ScNb2B6 (P6/mmm, no. 191), (10-10) slab, slab thickness = 18.6 Å
functional: hybrid DFT (HSE06)
work function Φ: 5.0 eV

SrO3 (Aea2, no. 41), (100) slab, slab thickness = 14.7 Å
functional: HSE12
theoretical electronic band gap: 4.8 eV

Y3Ag2Si4 (C2/m, no. 12)
functional: optPBE-vdW
DOS within ~0.4 eV of EF: 0.382 states/eV per atom

Pt2Si (I4/mmm), Ag substituting for Si, 1 in 8
functional: PET-OMat-S (machine-learned potential)
substitutional energy: 2.6 eV

demicheleite-(Cl) (BiSCl) (Pnma)
functional: SCAN+rVV10
theoretical widest DOS gap near the Fermi level EF: 1.962 eV
theoretical energy separation between the highest filled and lowest empty states: 1.962 eV
measured: band gap = 1.89 eV (SbSI type)

two-layer pseudowollastonite (CaSiO3) (C2/c, no. 15), Sb(Ca) center (site 2 of 2), 1/6 substitution
functional: DFT-LDA
net spin magnetic moment per cell: 0.998 μB
largest atomic spin magnetic moment: 0.327 μB

Sn3Ge3Se5Te (P3m1, no. 156), Sb(Sn) center (site 2 of 3), 1/9 substitution
functional: DFT (r2SCAN)
substitutional energy: 1.2 eV

ordered PbSnS0.5Te1.25Se0.25 (P2/m, no. 10)
functional: PET-MAD-S 1.6 (machine-learned potential)
mean atomic volume: 31 Å³/atom

wurtz-stannite Li2CdGeS4, neutral Vac(Cd) center, 32-atom simulation cell
functional: DFT-LDA
net spin magnetic moment per cell: 2 μB
largest atomic spin magnetic moment: 0.419 μB

BaSrSi (F-43m, no. 216), neutral Vac(Si) center, 24-atom simulation cell
functional: N12
theoretical energy separation between the highest filled and lowest empty states: 0.000 eV

rock-salt PbS
functional: rev-vdW-DF2
mean atomic volume: 27 Å³/atom
measured: volume = 26.06 Å³/atom (250 K, diffraction)

La2Rh3AuSb4 (C222, no. 21), Zr(La) center, 1/6 substitution
functional: r2SCAN+SOC
remark: doubtful: it includes the strain energy of another functional's geometry
substitutional energy: 2.7 eV

CoGaSn (Ima2)
functional: DFT (r2SCAN)
DOS within ~0.4 eV of EF: 0.682 states/eV per atom

MgZrPdIn (F-43m, no. 216)
functional: PET-OMat-S (machine-learned potential)
mean atomic volume: 20 Å³/atom

ordered In0.25Ga0.25Al0.5P0.5Sb0.5 (Cm, no. 8), (010) slab, slab thickness = 4.1 Å
functional: PBEsol+D3(BJ)
VBM depth below vacuum: 5.2 eV

WTiC2 (P31m, no. 157)
functional: BEEF-vdW
DOS within ~0.4 eV of EF: 0.459 states/eV per atom

ZrBrCl, nanosheet
functional: DFT (r2SCAN)
E_vac − E_CBM: 4.0 eV

CsKZnSn (Ama2, no. 40)
functional: PET-OMAD-S (machine-learned potential)
isotropic shear modulus μ (Hill approximation): 5.87 GPa
VRH Young's modulus: 15.32 GPa
Hill-averaged Poisson ratio: 0.304
longitudinal wave velocity of the polycrystalline aggregate: 2.325 km/s
polycrystalline shear wave velocity: 1.234 km/s
Debye temperature from elastic constants: 121.8 K

HfMoSn2Se8 (C2/m, no. 12), nanosheet, number of layers: 1
functional: DFT (r2SCAN)
remark: not the ground state
work function Φ: 6.0 eV

InSnVBr6 (P312), Se substituting for Br, 1 in 18
functional: rev-vdW-DF2
net spin magnetic moment per cell: 5 μB
largest atomic spin magnetic moment: 2.045 μB

Ga2AlSb3 (Cmc21, no. 36), (100) slab, slab thickness = 6.5 Å
functional: HSEsol
VBM depth below vacuum: 5.4 eV

ilmenite-type ZnGeO3 (R-3, no. 148), Pb(Zn) center, 1/8 substitution
functional: WC
remark: doubtful: it includes the strain energy of another functional's geometry
substitutional energy: 2.6 eV

CdZn3Te4 (Cm), (010) surface, 4.4 Å film
functional: hybrid DFT (HSE06)
E_vac − E_CBM: 2.8 eV

CeTeCl (P4/nmm)
functional: DFT (PBEsol)
mean atomic volume: 26 Å³/atom

Sb6S2Se2Te5 (C2/m)
functional: HISS
theoretical electronic band gap: 0.7 eV

TaSn2S4Se2 (C2/m, no. 12)
functional: mBEEF
DOS within ~0.2 eV of EF: 0.199 states/eV per atom

VSn2S5Se (Cm, no. 8)
functional: rVV10
enthalpy of formation: -0.5 eV/atom

MgCu2I4 (I-42m, no. 121)
functional: GFN1-xTB (tight binding)
C44: 13.56 GPa
Hill-averaged Poisson ratio: 0.271
longitudinal wave velocity of the polycrystalline aggregate: 2.687 km/s
polycrystalline shear wave velocity: 1.506 km/s
Debye temperature from elastic constants: 155.6 K

SnSb2Te4 (R-3m, no. 166), Ag(Sn) center, 1/4 substitution
functional: rVV10
substitutional energy: 0.7 eV

Ru2AgAu3O10 (Pmm2, no. 25)
functional: vdW-DF-cx
DOS within ~0.4 eV of EF: 0.236 states/eV per atom

Ge2BiSbTe6 (Cm, no. 8)
functional: DFT (PBEsol)
mean atomic volume: 29 Å³/atom

SiWO5 (C2/c, no. 15), Ga(Si) center, 1/4 substitution
functional: SCAN+rVV10
net spin magnetic moment per cell: 1 μB
largest atomic spin magnetic moment: 0.089 μB